First-principles data

Experimentally, bulk Ba2V2O7 (P-1) has a band gap of 3.09 eV (powder, UV-visible absorption edge). HSE06 hybrid DFT predicts that the (110) surface plane of barium divanadate [C2/m] (6.2 Å thick film) has a theoretical lowest direct bandgap of 4.959 eV.

r2SCAN meta-GGA predicts that the (110) surface plane of VMn<sub>2</sub>Co [Fm-3m] (4.0 Å thick film) (remark: doubtful: two programs disagree under PBEsol) has an average DOS within approximately ±0.2 eV of the Fermi level of 0.524 states/eV per atom.

DFT (PBEsol) gives Cu<sub>2</sub>GeSTe<sub>2</sub> [Imm2] a lowest q = 0 optical phonon frequency ν<sub>opt</sub> (minus sign if imaginary) of 50.64 1/cm.

r2SCAN meta-GGA predicts that Mo at the Zr position (Mo<sub>Zr</sub>) in Zr<sub>2</sub>MnIr<sub>2</sub>NiAl<sub>2</sub> [P-4m2] (1 of 8 replaced) has a substitutional energy of 1.36 eV.